Simulation summary

crystal & symmetry & system & method & remark & result & experimental value \\
\hline
Ca5Nb4O15 & P-3c1 & - & r2SCAN & - & bulk modulus B$_{0}$ 151 GPa & - \\
Li3Ce4O4S4 & I-42m & (105) surface & r2SCAN & may be polar & surface energy per unit area 0.8 J m-2 & - \\
forsterite (Mg2SiO4) & Pnma & - & r2SCAN+U & - & E$_{f}$ -3.2 eV per atom & formation enthalpy -2177 kJ/mol (298 K, Kubaschewski's thermochemical tables) \\
Li$_{2}$Mn$_{2}$(PO$_{4}$)$_{3}$ & P2$_{1}$/c & - & r2SCAN+U & - & G 53 GPa; Young's modulus E 127 GPa & - \\
zinc-blende aluminium phosphide & F$\bar{4}$3m & (110) surface plane & HSE06, as a correction to r2SCAN+rVV10 & - & HSE06-calculated ionization energy (IE) 6.20 eV; depth of the HSE06 conduction band minimum below the vacuum level 3.92 eV & - \\
GdNi2Zn3 & P6/mmm & (11-20) surface & r2SCAN & - & surface energy per unit area 1.5 J m-2 & - \\
L12 NbRu$_{3}$ & - & - & r2SCAN & - & calculated energy band gap 0.0 eV & NbRu3 (phase not stated): band gap 0 eV (a metal, no gap) \\
SrNb$_{8}$O$_{14}$ & Pbam & - & r2SCAN & - & calculated E$_{g}$^dir 0.43 eV & - \\
Fe$_{2}$Co$_{13}$ & C2/m & - & r2SCAN & - & atomic volume 11 Å3/atom & - \\
TlAs$_{3}$O$_{8}$ & C2/c & elements: metals & HSE06 & - & formation energy E$_{f}$ of the most favorable swap defect between two different elements 3.92 eV & - \\
L12 Ni3Sn & Pm-3m & (221) surface, no spin & r2SCAN & - & WF 4.5 eV & - \\
Sc2Hf2N3 & C2/m & - & r2SCAN & - & calculated density 8.77 g/cm^3; decomposition energy (negative if stable) 71 meV atom⁻¹; energy of cohesion 6.82 eV per atom; density of states at the Fermi energy 0.28 per eV per atom & - \\